DFT results

We ran PBEsol on β-cristobalite silica in I-42d (sheared by +1.5% between the [110] and [001] axes) and found that its total energy per atom referenced to zero strain is 0.236 meV atom⁻¹ and its τ is 0.332 GPa.

When cubic NiPdSnTi in F-43m is calculated with RPA@r2SCAN, the E_f is -0.54 eV/atom.

We ran PBE0 on monoclinic arsenic triselenide in C2/m (uniaxial strain ∥ [010]: -1.5%, transverse dimensions constant) and found that its calculated lowest direct bandgap is 1.710 eV. Experiment gives unstrained As2Se3 (phase not stated) a smallest direct gap of 2.2 eV (single crystal, optical absorption and photoconduction).

We ran LDA on tetragonal Ga5NiSc in P4/mmm and found that its calculated band-gap energy is 0.00 eV.

When Cu2TlAlSe4 in I-42m is calculated with PET-OMat-S (machine-learned potential), the lowest optical phonon frequency at Γ (imaginary shown as negative) is 49.64 cm-1.

When CuAgHgSiTe4 in I-4 is calculated with PET-OMat-S (machine-learned potential), the V/N is 30.5 Å3/atom.

When B19 MoRh in Pmma is calculated with r²SCAN, the distance from molybdenum to the furthest atom in its first coordination sphere is 2.775 Å.

When 2H-WSe2 in P63/mmc (-2% uniaxial strain along [0001]) is calculated with r2SCAN+D3(BJ), the total energy per atom referenced to zero strain is 1.630 meV atom⁻¹ and the stress along the uniaxial loading direction (positive for tension) is -1.249 GPa.

We ran PBEsol on Mo3WO12 in Cm (at 6 GPa) and found that its lowest optical phonon frequency at Γ (imaginary shown as negative) is -102.7 cm-1.

We ran LDA on Al3As2P in P3m1 and found that its directional harmonic mean hole mass ⟨1/m_h*⟩⁻¹ is 0.278 mₑ.

When orthorhombic La2PdSi3 in Pmm2 is calculated with PET-MAD-S 1.6 (machine-learned potential), the V/N is 22.0 Å3/atom.

We ran PBEsol on VNbMoP3 in R3 (-1.6% biaxial strain in the (0001) plane) and found that its lowest optical phonon frequency at Γ (imaginary shown as negative) is 210.8 cm-1.

When rhombohedral indium in R-3m is calculated with r²SCAN, the theoretical density is 5.827 g cm⁻³, the average nearest-neighbor distance ⟨d_NN⟩ is 2.900 Å, the unit-cell parameter a is 8.010 Å, the cell parameter along the c axis is 21.20 Å and the mean radius of the first coordination shell around the indium site is 3.020 Å. As measured, In (face-centred tetragonal, I4/mmm) has a density of 7.3 g/cm³ (293.2 K).

When TaNb3 in Cmcm (on the lattice of TaW3) is calculated with PBEsol, the bulk resistivity at room temperature is 14.5 μΩ cm.

When tetragonal hafnium germanate in P-421m is calculated with r2SCAN+rVV10, the V/N is 10.8 Å3/atom. Experiment gives HfGeO4 (I41/a) a volume of 10.34 Å³/atom (diffraction).

When BaIrNiAg in R3m is calculated with PBEsol, the lowest optical phonon frequency at Γ (imaginary shown as negative) is 56.60 cm-1, the ρ_ph(300 K) in the ab plane is 17.24 μΩ cm, the ρ_c (phonon-limited, 300 K) is 32.64 μΩ cm, the total EPC strength λ is 0.128 and the electron mean free path at 300 K is 18.77 nm.

When tetragonal Nb3Sc4Si4V in I-42m is calculated with PBEsol+SOC, the electronic DOS in a window of about ±0.4 eV centered on the Fermi energy is 0.814 states/eV per atom.

When monoclinic CaLiLuS3 in C2/m is calculated with PBEsol, the E_f is -1.96 eV/atom.

When tetragonal AgMg2Sc3 in P4/mmm is calculated with PET-OMat-S (machine-learned potential), the bulk modulus B_0 is 54 GPa.

We ran MACE-MPA-0 (machine-learned potential) on cubic AlGaRuZn in F-43m and found that its E_f is -0.13 eV/atom.

When trigonal ordered Mg0.25Zn0.75S0.75Te0.25 in P3m1 is calculated with PET-OMAD-S+D3(BJ) (machine-learned potential), the E_f is -0.76 eV/atom.

When hexagonal AsAuCa in P63mc is calculated with r²SCAN (remark: doubtful), the V/N is 22.5 Å3/atom.

We ran PBEsol on Mg2Pb4S3Se3 in Cm and found that its bulk modulus B_0 is 60 GPa.

We ran rMS-RPBEl on Mg6Au2Pd in P-3m1 and found that its electronic DOS in a window of about ±0.2 eV centered on the Fermi energy is 0.302 states/eV per atom.